| compound | space group | case | functional | remark | result | measured |
|---|---|---|---|---|---|---|
| orthorhombic Mo2C | - | (001)-plane biaxial strain: +1% | LDA | - | volume 12.1 Å³ per atom | - |
| CuAu-ordered Ga2PAs | P-4m2 | (001)-plane biaxial strain: +1.6% | PBEsol | - | computed smallest direct gap 0.524 eV | GaP0.5As0.5 (alloy, F-43m): smallest direct gap 2.04 eV (polycrystal, 1e+17 carriers per cm³, 300 K, electroreflectance) |
| GeSi4C4Sn | P3m1 | - | PET-OMat-S (machine-learned potential) | - | formation energy 0.28 eV per atom | - |
| Pb2ZrTiO6 | I4/m | - | r2SCAN | doubtful | electron effective mass 0.85 electron masses | - |
| Bi2TeI | R-3m | (0001)-plane biaxial strain: -1.2% | HSE06+D3(BJ) | doubtful: the step to a band edge, which was taken from another method's bands, may not hold here | computed band gap 0.29 eV | - |
| Al2AsP | P-6m2 | - | LDA | doubtful | density of states within about 0.2 eV of the Fermi level 0.082 states/eV per atom | - |
| Ti2PtPdSi4 | Pm | pressure: 2.5 GPa | PBE | - | volume 14.7 Å³ per atom | - |
| BiSb3Se4Te2 | Pm | (001)-plane biaxial strain: +1.6% | HSE06@PBE | - | computed smallest direct gap 0.565 eV | - |
| VSeTe | - | sheet | HSE06 | - | largest spin moment on one atom 1.265 μB | - |
| CsTlI3 | Pm-3m | - | PBE+D3(BJ) | - | density of states within about 0.2 eV of the Fermi level 0.270 states/eV per atom | - |
| InGaO3 | R-3 | pressure: 16 GPa | PET-OMAD-S (machine-learned potential) | - | volume 10.4 Å³ per atom | InGaO3 (P63/mmc) at ambient pressure: volume 11.42 Å³/atom (diffraction) |
| SbBN2 | P-6m2 | - | LDA | - | volume 12.1 Å³ per atom | - |
| MgSnZn2O4 | Cm | uniaxially strained by +4.5% along [001] | rev-vdW-DF2 | - | electron effective mass 0.23 electron masses | - |
| IrPtSi2 | Pmn21 | - | r²SCAN+rVV10 | doubtful: it includes the strain energy of another functional's geometry | formation energy -0.78 eV per atom | - |
| ZnO | P4/mmm | (001)-plane biaxial strain: -1% | LDA | - | volume 13.1 Å³ per atom | unstrained ZnO (P63mc): volume 11.90 Å³/atom (293 K, diffraction) |
| ScSb3Te6 | R3m | - | PBE+D3(BJ) | doubtful: the gap is so narrow that the bands may be inverted | electron effective mass 0.65 electron masses | - |